First-principles data

* H2O3Si2 (Ccc2, #37): r2SCAN+D4 atomic volume 13 Å³/atom; vs expt.: H2O3Si2 (R-3): volume 13.20 Å³/atom (diffraction)
* La5RhTe4 (P6_3/mmc, #194): r2SCAN+rVV10 magnetization M 0.0 μ_B/atom
* half-Heusler LiNZn(211) slab: r²SCAN surface formation energy 1.4 J/m²
* Al2InO6Sc (P-3m1, #164): r²SCAN ε∞ (r2SCAN) 3.70
* BrKO16Sr7TeV4 (P1, #1): r²SCAN compression modulus 38 GPa
* Al6FrLi2Sb3Te6 (P-4m2, #115): HSE06 computed band gap Eg 1.8 eV
* Ge4TaTi (F222, #22): r²SCAN heat of formation -0.3 eV/atom
* Cu2Mo4O13 (P-1, #2): r²SCAN atomic volume 14 Å³/atom
* PdTe8Ti4 (C2/m, #12): r²SCAN atomic volume 26 Å³/atom
* Tl3Nb2Se4 (R-3m): r2SCAN+rVV10 atomic volume 25 Å³/atom
* Rh4GeO8 (F-43m): HSE06 heat of formation -1.0 eV/atom
* B10Mo7Nb2Ru (P1, #1): r²SCAN theoretical density 8.48 g/cm^3, energy above the convex hull of competing phases 38 meV per atom, E_coh 6.57 eV/atom, density of states at the Fermi level 0.37 per eV per atom
* FrN4PRaSi (Cmc2_1, #36): r2SCAN+D4 magnetization M 0.0 μ_B/atom
* MgZn2O3 (Cmc21): r2SCAN+rVV10 magnetization M 0.0 μ_B/atom
* LiCa7Mg16F48 (C2): r²SCAN (remark: the magnetic order is undecided) maximum magnetic moment on an individual atom 0.47 μB, saturation magnetization 0.01 T, lowest energy among non-FM spin configurations, referenced to FM 0.0 meV per magnetic atom
* TiNb3Re2B4 (Cmcm), (201) surface: r²SCAN surface formation energy 3.6 J/m²